Calculated properties

Task: estimate the LDA result for a substitutional selenium impurity at the oxygen site (SeO) (6-fold site) in Ba4Ir2O9 [#164] (on 1 of 18 sublattice sites).
Answer: electronic DOS in a window of about ±0.4 eV centered on the Fermi energy 0.625 states/eV per atom, spin polarization P close to the Fermi level -3.34 %, net spin magnetic moment per cell 4.141 μ_B and maximum local spin moment 0.826 μ_B

Task: estimate the r2SCAN+D3(BJ) result for a two-dimensional crystal of platinum ditelluride [#186] (4-layer stack).
Answer: cleavage energy 0.52 J/m²

Task: estimate the r2SCAN result for Rh2AgSi(110) [#123] (thickness t = 8.1 Å).
Answer: mean nearest-neighbour (NN) spacing 2.521 angstrom, film thickness (nucleus to nucleus) 6.141 angstrom and separation of the closest pair of atoms 2.390 angstrom

Q: What does WC give for a substitutional germanium impurity at the aluminum site (GeAl) in AlTaC2 [#156] (on 1 of 9 sublattice sites)?
A: The electronic DOS in a window of about ±0.4 eV centered on the Fermi energy is 0.215 states/eV per atom.

Q: What does r2SCAN+rVV10 give for Mn2As2Se5S3 [P1]?
A: The net magnetization is 0.39 μB/atom.

Task: estimate the OFR2 result for In4Ga11GeP4Sb12 [#8].
Answer: electronic DOS in a window of about ±0.4 eV centered on the Fermi energy 0.115 states/eV per atom

Task: estimate the r2SCAN result for a substitutional sulfur impurity at the antimony site (SSb) in Ga5PAs3Sb [#8] (on 1 of 5 sublattice sites) (remark: doubtful).
Answer: substitutional energy -0.31 eV

Task: estimate the HSE06 result for SrCa3Se4 [#74].
Answer: average volume per atom 27.5 Å^3/atom

Q: What does HSE06 give for Nb5Mo4Fe(110) [#123] (thickness t = 9.0 Å)?
A: The calculated VBM–CBM gap is 0.00 eV.

Q: What does PBEsol give for a neutral tellurium vacancy (VTe) in K3NbSeTe3 [#160] (32-atom supercell)?
A: The calculated largest energy gap near the Fermi level is 0.739 eV and the calculated HOMO-LUMO energy gap ΔE_HL is 0.000 eV.

Task: estimate the PBEsol result for the (100) surface of HgZn4S4Se [Imm2] (3.9 Å film).
Answer: E_surf 0.34 J/m²

Task: estimate the r2SCAN result for a substitutional phosphorus impurity at the oxygen site (PO) (2-fold site) in GdSeO3Cl [#62] (on 1 of 12 sublattice sites).
Answer: substitutional energy 5.03 eV

Task: estimate the HSE12s result for YMoN3(010) [#26] (thickness t = 11.8 Å).
Answer: VBM depth below vacuum 5.68 eV

Q: What does r2SCAN+rVV10 give for C substituting for S in SnS2 [I41/amd] (1 in 16)?
A: The substitutional energy is 5.51 eV.

Task: estimate the PBEsol result for BaRh2Zn(10-10) [#166] (thickness t = 7.7 Å).
Answer: work function 3.49 eV

Q: What does optB88-vdW give for NiSnSb [#166]?
A: The electronic DOS in a window of about ±0.4 eV centered on the Fermi energy is 0.509 states/eV per atom.

Q: What does r2SCAN give for Mg3CdSeTe3 [#38]?
A: The ΔH_f is -1.00 eV atom⁻¹.

Task: estimate the r2SCAN result for TaCo [#194].
Answer: a-axis length 4.981 angstrom and c 7.731 angstrom

Task: estimate the SevenNet-0 (machine-learned potential) result for a substitutional cobalt impurity at the nickel site (CoNi) in ε-FeSi-type nickel monosilicide (on 1 of 16 sublattice sites).
Answer: substitutional energy -0.43 eV

Q: What does HSE06 give for MgHf2Ir3(101) [#123] (thickness t = 12.0 Å) (remark: doubtful: it includes the strain energy of another functional's geometry)?
A: The E_surf is 2.37 J/m².

Task: estimate the TM result for the (100) surface of Zr5Ni2 [C2/c] (7.6 Å film).
Answer: electronic DOS in a window of about ±0.2 eV centered on the Fermi energy 0.958 states/eV per atom

Q: What does r2SCAN give for NiCuSb2 [P-3m1]?
A: The average volume per atom is 18.3 Å^3/atom.
When it is measured, the volume is 18.26 Å³/atom (diffraction).

Q: What does PBEsol give for InB4N5 [Cm] (remark: doubtful: it relaxed to a cell whose proportions differ from the given one's by over 8%)?
A: The average volume per atom is 7.3 Å^3/atom.

Task: estimate the r2SCAN result for a substitutional palladium impurity at the nickel site (PdNi) in Zr2NiGe2 [#12] (on 1 of 6 sublattice sites).
Answer: electronic DOS in a window of about ±0.4 eV centered on the Fermi energy 0.489 states/eV per atom

Task: estimate the AM05 result for a neutral rhodium vacancy (VRh) in Mg4Rh2AuCu [#166] (32-atom supercell).
Answer: electronic DOS in a window of about ±0.4 eV centered on the Fermi energy 0.402 states/eV per atom

Q: What does HSE06 give for a neutral indium vacancy (VIn) (site 1 of 2) in In2AlBSb4 [#1] (32-atom supercell)?
A: The electronic DOS in a window of about ±0.4 eV centered on the Fermi energy is 0.194 states/eV per atom.

Task: estimate the PBEsol result for the (100) surface of V4Rh5 [I4/mmm] (8.0 Å film).
Answer: E_surf 2.84 J/m²

Q: What does HSE06 give for SrLaCuS3 [Cmcm]?
A: The calculated VBM–CBM gap is 2.35 eV.
As measured, SrLaCuS3 (alloy, Pnma) has a band gap of 1.86 eV (diffuse reflectance).

Q: What does PBEsol give for Sc2SbTe(11-20) [#194] (thickness t = 8.2 Å)?
A: The E_surf is 0.98 J/m².

Q: What does r2SCAN give for V6MnRu [Amm2]?
A: The electronic DOS in a window of about ±0.4 eV centered on the Fermi energy is 0.862 states/eV per atom.

Task: estimate the PBEsol result for Pd5Au4Bi(110) [#123] (thickness t = 7.1 Å) (remark: doubtful: the cells may differ in a second way, such as a distortion that only some of them made, so their differences needn't come from the stated change).
Answer: E_surf 1.12 J/m²

Q: What does PBEsol give for DyAgSi(10-10) [#189] (thickness t = 6.0 Å)?
A: The mean nearest-neighbour (NN) spacing is 2.712 angstrom, the film thickness (nucleus to nucleus) is 4.963 angstrom and the separation of the closest pair of atoms is 2.615 angstrom.